{"formula": "cubic Al3GaP4", "sg": "P-43m, cubic", "xc": "MS2", "theoretical band gap [eV]": 2.0}
{"formula": "orthorhombic IrCoCu2Al4", "sg": "Cmm2, orthorhombic", "case": "neutral vacant aluminum site (site 3 of 3), 32-atom supercell, referenced to the pure elements", "xc": "r2SCAN", "formation energy [eV]": 2.9}
{"formula": "Al3NPSb", "sg": "Cm", "case": "(010) surface, 3.6 Å film", "xc": "r2SCAN+D3(BJ)", "theoretical smallest direct gap [eV]": 2.421}
{"formula": "hexagonal La2O3", "sg": "P-3m1", "case": "(11-20) surface, 9.8 Å film", "xc": "r2SCAN", "electron affinity [eV]": 0.9, "experiment": "La2O3 (P-3m1): electron affinity = 1.9 eV"}
{"formula": "hexagonal Zr3O", "sg": "P6322, hexagonal", "case": "neutral native oxygen interstitial, 24-atom simulation cell, Zr-rich chemical potentials", "xc": "r2SCAN", "remark": "doubtful: it includes the strain energy of another functional's geometry", "formation energy [eV]": 0.4}
{"formula": "orthorhombic WMoTe4", "sg": "Pmma, orthorhombic", "xc": "SevenNet-0 (machine-learned potential)", "remark": "doubtful: it includes the strain energy of another functional's geometry", "formation energy [eV/atom]": -0.3}
{"formula": "GaAl5P5As", "sg": "Cm", "case": "S substituting for P (site 1 of 5), 6.67% S", "xc": "PBE", "lattice constant a [Å]": 17.06, "lattice constant b [Å]": 3.912, "lattice constant c [Å]": 7.835, "mean distance from the doped site to its 4 nearest neighbours [Å]": 2.450, "change in volume per atom [%]": -0.441}
{"formula": "rhombohedral GeSb2Se2Te2", "sg": "R3m, rhombohedral", "case": "neutral vacant selenium site (6-fold site), 28-atom supercell, referenced to the pure elements", "xc": "SevenNet-0 (machine-learned potential)", "remark": "doubtful: it includes the strain energy of another functional's geometry", "formation energy [eV]": 1.4}
{"formula": "orthorhombic Sr2Ca2SnGe", "sg": "Pmn21, orthorhombic", "xc": "PBEsol", "density [g/cm³]": 3.883, "mean distance to the nearest neighbour [Å]": 3.166, "lattice constant a [Å]": 5.031, "lattice constant b [Å]": 8.177, "lattice constant c [Å]": 9.288, "mean distance from Sn to its 9 nearest neighbours [Å]": 3.370}
{"formula": "Ru2Al3", "case": "thin (001)-oriented layer, with a thickness of about 14 Å", "xc": "revPBE", "remark": "doubtful", "density of states within about 0.2 eV of the Fermi level [states/eV per atom]": 0.204}
{"formula": "hexagonal MoSeTe", "sg": "P63mc, hexagonal", "xc": "LDA", "electron effective mass [m_e]": 0.53}
{"formula": "cotunnite-type strontium hydride", "xc": "optB88-vdW", "remark": "doubtful: it includes the strain energy of another functional's geometry", "formation energy [eV/atom]": -0.7, "experiment": "formation enthalpy = -177 kJ/mol (α, PbCl2 type, 298 K)"}
{"formula": "orthorhombic SrSnO3 (strontium stannate)", "sg": "Imma, orthorhombic", "xc": "SevenNet-l3i5 (machine-learned potential)", "volume [Å³/atom]": 14, "experiment": "SrSnO3 (Pnma): volume = 13.13 Å³/atom (diffraction)"}
{"formula": "orthorhombic Pd3Ru2PtSi3", "sg": "Amm2, orthorhombic", "xc": "PBEsol", "volume [Å³/atom]": 14}
{"formula": "α-tin", "case": "substitutional silicon, sublattice concentration 1/32", "xc": "r2SCAN", "lattice constant a [Å]": 6.531, "mean distance from the doped site to its 4 nearest neighbours [Å]": 2.654, "change in volume per atom [%]": -1.626}
{"formula": "hexagonal CsLuS2", "sg": "P63/mmc, hexagonal", "case": "neutral vacant cesium site, 32-atom supercell, referenced to the pure elements", "xc": "MACE-MPA-0 (machine-learned potential)", "formation energy [eV]": 1.9}
{"formula": "trigonal Cs2PtC2", "sg": "P-3m1, trigonal", "case": "platinum-site gold, sublattice concentration 1/6", "xc": "PBEsol", "remark": "doubtful: the moment doesn't fit the electron count, so bands are partly filled on this k-mesh", "theoretical widest gap near the Fermi level [eV]": 0.999, "theoretical gap between filled and empty levels [eV]": 0.000}
{"formula": "tetragonal NiPtMn2", "sg": "I4/mmm, tetragonal", "xc": "WC", "remark": "not the ground state; doubtful: it includes the strain energy of another functional's geometry", "energy of mixing from NiMn and PtMn in the P4/mmm structure [meV/atom]": 11.82}
{"formula": "orthorhombic TiNiGe(001) slab", "sg": "Pnma, orthorhombic", "case": "14.1 Å slab", "xc": "BLYP", "theoretical band gap [eV]": 0.0}
{"formula": "TaSSe", "case": "sulfur-site chlorine in a sheet, sublattice concentration 1/12", "xc": "r2SCAN+rVV10+SOC", "remark": "doubtful: it includes the strain energy of another functional's geometry", "substitution energy [eV]": -0.7}
{"formula": "monoclinic In4TeSeS2", "sg": "Cm, monoclinic", "case": "atomically thin sheet, N = 2 layers", "xc": "PBE+D3(BJ)", "remark": "doubtful", "ionization potential [eV]": 5.8}
{"formula": "monoclinic Nb2Se3(010) slab", "sg": "P21/m, monoclinic", "case": "3.4 Å slab", "xc": "PBE", "density of states within about 0.2 eV of the Fermi level [states/eV per atom]": 1.064}
{"formula": "monoclinic SnTi2O6", "sg": "C2, monoclinic", "case": "titanium-site antimony, sublattice concentration 1/8", "xc": "r2SCAN", "remark": "doubtful: it includes the strain energy of another functional's geometry", "substitution energy [eV]": 6.9}
{"formula": "monoclinic Ni4SiGe3", "sg": "P21/m, monoclinic", "xc": "r2SCAN", "theoretical band gap [eV]": 0.0}